Benchmark for AlB2-type ScB2

### Resistivity at 300 K
| source | value | notes |
|---|---|---|
| expt. | 15 μΩ cm | 295 K |
| r2SCAN meta-GGA | 8.737 μΩ cm | calculated |
| DFT (PBEsol) | 7.66 μΩ cm | calculated |

### Young's modulus
| source | value | notes |
|---|---|---|
| expt. | 480 GPa | experiment quoted from Levchenko et al. |
| r²SCAN+rVV10 | 460 GPa | calculated |
| rev-vdW-DF2 | 439.7 GPa | calculated |
| r²SCAN0 | 479 GPa | calculated |
| DFT (PBEsol) | 455.3 GPa | calculated |
| DFT-LDA | 477.7 GPa | calculated |
| r2SCAN meta-GGA | 455 GPa | calculated |
| revTPSS | 461 GPa | calculated |
| optB86b-vdW | 443 GPa | calculated |
| r²SCAN+D4 | 467 GPa | calculated |
| HSE06 hybrid DFT | 472 GPa | calculated |
| PBE0 | 471 GPa | calculated |
| DFT (PBE) | 437 GPa | calculated |
| MS2 | 468 GPa | calculated |
| optB88-vdW | 433 GPa | calculated |